DFT results

## orthorhombic CdHgPb₆Se₂Te₆ [Imm2]
DFT (PBEsol) results
mass density: 8.128 g/cc
average nearest-neighbor distance: 2.905 Å
lattice parameter a: 9.039 Å
cell length b: 12.17 Å
unit-cell parameter c: 9.214 Å
avg. distance from Hg to its 4 NNs: 2.898 Å

## HfZrO4 [Pmn21], neutral Hf-on-Zr antisite, 24-atom cell
r2SCAN meta-GGA results
average outward breathing displacement of the defect's nearest neighbours: -0.020 Å
maximum host-atom displacement Δr_max: 0.021 Å

## rhombohedral GaInTe₂ [R-3m], (11-20) face, film 6.4 angstroms in thickness
vdW-DF-cx results
DOS near EF (about ±0.2 eV): 0.282 states/eV per atom

## trigonal Al₃GaN₄ [P3m1], neutral Ga self-interstitial, +3% biaxial (0001) strain, 32-atom supercell, elemental reference states
DFT-LDA results
remark: doubtful: it includes the strain energy of another functional's geometry
formation enthalpy: 8.0 eV

## rocksalt magnesia, (110) face, film 8.9 angstroms in thickness
r2SCAN meta-GGA results
remark: doubtful: it includes the strain energy of another functional's geometry
surface energy γ: 2.5 J/m^2
lab value: MgO (Fm-3m): surface energy = 1.2 J/m² (single crystal, solid-vapour)

## orthorhombic InN₃Sc₂ [Immm], (010) face, film 4.6 angstroms in thickness
DFT (PBE) results
calculated band gap: 1.5 eV

## 2H-PbI2 [P-3m1], sheet, 3 layers
r2SCAN+rVV10 results
ionization potential: 6.5 eV

## mohite (dicopper tin trisulfide), (010) face, film 11.4 angstroms in thickness
DFT (PBEsol) results
surface energy γ: 0.5 J/m^2

## boron monophosphide, O-on-P substitution in a sheet, on 1 of 16 sublattice sites
HSEsol results
remark: doubtful
net μ_spin per cell: 1 Bohr magnetons

## rhombohedral Al₃As₅GaIn [R3m], Zn-on-In substitution, on 1 of 4 sublattice sites
DFT (PBE) results
remark: doubtful: the moment doesn't fit the electron count, so bands are partly filled on this k-mesh
net μ_spin per cell: 0.555 Bohr magnetons
largest local spin magnetic moment μ_spin: 0.053 Bohr magnetons

## 2H-tungsten(IV) selenide [P6₃/mmc], vanadium-on-W substitution, 25% V doping, -0.5% biaxial strain in the (0001) plane
PBE+D3(BJ) results
remark: doubtful: the moment doesn't fit the electron count, so bands are partly filled on this k-mesh
calculated energy of the lowest unoccupied state relative to the highest occupied state: 0.000 eV

## corundum-type indium sesquioxide [R-3c], Zn-on-In substitution, on 1 of 12 sublattice sites
PBEsol0 results
remark: doubtful: the k-mesh, or the interpolation on it, may be too coarse
calculated largest gap near EF: 2.072 eV
lab value: undoped In2O3 (corundum type, R-3c): band gap = 3.0 eV (approximate)

## TiSiC2 [P3m1], In substituting for Ti (site 3 of 3), 1 in 9
DFT (PBEsol) results
remark: doubtful
substitution energy E_sub: 3.2 eV

## alpha-lithium metaaluminate, Pb-on-Al substitution, biaxially strained by -0.75% in the (0001) plane ({111} in cubic notation), substituted fraction 1/7
PET-OMat-S+D3(BJ) (machine-learned potential) results
substitution energy E_sub: 10.2 eV

## orthorhombic O₃PdSr₂ [Immm], (001) face, film 19.1 angstroms in thickness
rev-vdW-DF2 results
CBM depth below vacuum: 2.9 eV

## monoclinic GeRu₂Si [P2₁], (100) face, film 14.4 angstroms in thickness
HSE06 hybrid DFT results
calculated band gap: 0.0 eV
lab value: bulk RuSi0.5Ge0.5 (alloy, P213): band gap = 0.2 eV (electrical transport)

## monoclinic CoPt [P2/m], (001) face, film 6.5 angstroms in thickness
DFT (PBEsol) results
work function φ: 5.4 eV

## tetragonal titania [P4₂/nmc]
DFT (PBE) results
remark: doubtful
unit-cell parameter c: 5.342 Å

## GeGa2Te4 [R3m], sheet, 2 layers
rev-vdW-DF2 results
remark: doubtful
work function φ: 5.0 eV

## rhombohedral Al₂LaO₆Y [R32], Sn-on-Al substitution, on 1 of 8 sublattice sites
DFT (PBEsol) results
lattice parameter a: 5.396 Å
unit-cell parameter c: 13.04 Å
mean dopant-site bond length (CN = 6): 2.132 Å
atomic volume change ΔΩ/Ω0: 4.164 %

## trigonal CSi₇ [P3m1]
WC results
calculated band gap: 0.0 eV

## trigonal AlN₆Sc₅ [P31m], (10-10) face, film 5.4 angstroms in thickness
DFT (PBEsol) results
average nearest-neighbor distance: 2.014 Å
distance between the top and bottom atomic planes of the slab: 3.562 Å
separation of the closest pair of atoms: 1.942 Å

## In5Ga2AlSb8 [Amm2], neutral Li interstitial, 32-atom cell
r2SCAN meta-GGA results
maximum host-atom displacement Δr_max: 0.076 Å

## β-pearl ash, neutral O vacancy (site 2 of 2), 36-atom supercell, referenced to the pure elements
MACE-MPA-0 (machine-learned potential) results
formation enthalpy: 5.1 eV